DFT results

## CdHg5S6 in #6
GGA-PBE results
volume: 27 Å³ per atom

## Al2GaAs3 in #44
GFN1-xTB (tight binding) results
volume: 22 Å³ per atom

## CuH2 in P42/mnm
LDA results
volume: 7 Å³ per atom

## Hf3SnS8 in #164
r²SCAN+D3(BJ)-ATM results
volume: 23 Å³ per atom

## SnGeSi2O8 in #71
MACE-MPA-0 (machine-learned potential) results
volume: 10 Å³ per atom

## FeCo2Pt3 in C2/m
GGA-PBE results
volume: 14 Å³ per atom

## ordered Sc0.25Al0.75N in #215
GGA-PBE results
volume: 12 Å³ per atom

## TiWGe2Si2 in #22
PET-OMat-S (machine-learned potential) results
volume: 15 Å³ per atom

## SnSiGe2O8 in #2
rigid-ion Morse (force field) results
volume: 10 Å³ per atom

## BaCaAl4Ga4 in #65
GGA-PBE results
volume: 22 Å³ per atom

## PbCd5SeS4Te in #8
GGA-PBE results
volume: 30 Å³ per atom

## cubic Na3SbSe4
GGA-PBEsol results
volume: 25 Å³ per atom
experiment: volume 26.38 Å³/atom (diffraction)

## defect chalcopyrite CdGa2Se4 in #82
PET-OMAD-S+D3(BJ) (machine-learned potential) results
volume: 24 Å³ per atom
experiment: volume 25.28 Å³/atom (diffraction)

## ordered W0.5Mo0.5Te2 in #6
PBE+D3(BJ) results
volume: 25 Å³ per atom

## BiSbSeS2 in #160
PBE+D3(BJ) results
volume: 25 Å³ per atom

## wurtzite InN
PBE+D3(BJ) results
volume: 16 Å³ per atom
experiment: volume 15.39 Å³/atom (diffraction)